HSE06+D3(BJ) gives 1T-VTe2 (#164) (FM ordering) a magnetization M of 0.49 μB/atom. MEAM (force field) predicts that tetragonal Co4Pd (#139) (+1.5% equibiaxial strain in (100), other strain components zero) has a strain-induced change in total energy of 8.053 meV/atom and a mean in-plane stress σ_∥ (positive = tensile) of 6.978 GPa. M11 predicts that RbLaO2 (R-3m) has a calculated minimum direct energy gap of 9.716 eV. vdW-DF gives trigonal NaLiZnO2 (#156) (under uniaxial strain of -3.6% in the [0001] direction) an atomic volume of 11.4 A^3/atom. GGA-PBEsol gives trigonal Eu2SiN2O2 (#164) an a of 3.763 Å, a length of lattice vector c of 8.930 Å, a density of 5.946 g cm⁻³, a mean NN distance of 1.986 Å, a minimum distance from Eu to its nearest neighbors of 2.269 Å and a largest Eu–ligand distance in the first coordination shell of 2.563 Å. r2SCAN+D3(BJ) predicts that triclinic C18H15IF3NO (#1) has an atomic volume of 10.5 A^3/atom. r²SCAN predicts that orthorhombic La5Sb4As (#71) has an atomic volume of 34.2 A^3/atom. r²SCAN predicts that hexagonal PdPtGe (#186) ((0001) in-plane biaxial strain of +2.4%) has a density of states within about 0.2 eV of the Fermi energy of 0.355 states/eV per atom, a strain-induced change in total energy of 12.39 meV/atom and a mean in-plane stress σ_∥ (positive = tensile) of 4.987 GPa. GGA-PBEsol gives orthorhombic Au3TaSe4 (#44) an enthalpy of formation of -0.14 eV/atom. rev-vdW-DF2 predicts that trigonal MnFe (#164) has a density of states within about 0.2 eV of the Fermi energy of 1.122 states/eV per atom. LDA (VWN) gives tetragonal ZnTaNi2 (#123) (remark: doubtful) an average v_F of 4.111 10⁵ m/s. r²SCAN gives monoclinic K2AgAuO2 (#12) a polycrystalline shear modulus in the Voigt-Reuss-Hill approximation of 6.91 GPa, a Hill Young's modulus E_H of 18.14 GPa, a Hill-averaged Poisson ratio of 0.312, a longitudinal sound velocity v_l (polycrystalline) of 2.391 km s⁻¹ and a speed of sound (shear waves, polycrystal) of 1.249 km s⁻¹. PET-OMAD-S (machine-learned potential) gives tetragonal VW4Si3 (#140) an atomic volume of 13.8 A^3/atom. r2SCAN+SOC gives tetragonal Y4AlS3 (#139) a density of states within about 0.2 eV of the Fermi energy of 0.249 states/eV per atom. Tersoff (force field) gives SiC (P3m1) (+0.75% shear strain between [11-20] and [0001]) a strain-induced change in total energy of 0.290 meV/atom and a shear stress σ_s of 1.198 GPa. When NaAlSi (P4/nmm) is measured, the volume is 21.03 Å³/atom (diffraction). PBEsol+D3(BJ) gives tetragonal NaAlSi (#129) an atomic volume of 19.6 A^3/atom. GGA-PBEsol predicts that BiNiO3 (R3c) (-1% uniaxial strain along [0001]) has an atomic volume of 11.0 A^3/atom. r²SCAN gives cubic Co2GaGe (#225) (with the lattice vectors of Co2AlGe) an elastic stiffness coefficient c12 of 159.2 GPa, an elastic stiffness coefficient c44 of 64.85 GPa, a largest local spin magnetic moment μ_spin of 0.768 Bohr magnetons, a Hill-averaged Poisson ratio of 0.354, a longitudinal sound velocity v_l (polycrystalline) of 5.595 km s⁻¹ and a speed of sound (shear waves, polycrystal) of 2.663 km s⁻¹. r²SCAN gives trigonal CoAg4Cu3 (#156) a density of states within about 0.2 eV of the Fermi energy of 0.382 states/eV per atom, a spin polarization near E_F of -27.73 % and a largest local spin magnetic moment μ_spin of 2.061 Bohr magnetons. GGA-PBEsol predicts that Pb3MgSe4 (R-3m) (+0.75% uniaxial strain along [1-100]) has a strain-induced change in total energy of 0.256 meV/atom and a σ (uniaxial, tension positive) of 0.430 GPa. GGA-PBEsol gives orthorhombic Au6Mn5 (#71) (at a pressure of 8 GPa) an atomic volume of 15.2 A^3/atom. SevenNet-0 (machine-learned potential) predicts that tetragonal Sr2Pd4ZnSi3 (#115) has an enthalpy of formation of -0.75 eV/atom. Measurements on WSe2 (2H, P63/mmc) at ambient pressure find a smallest direct gap of 1.73 eV. rev-vdW-DF2 predicts that hexagonal WSe2 (#187) (at a pressure of 4 GPa) has a calculated minimum direct energy gap of 1.722 eV. PET-OMat-S+D3(BJ) (machine-learned potential) gives orthorhombic LaSeCl (#59) an enthalpy of formation of -2.30 eV/atom.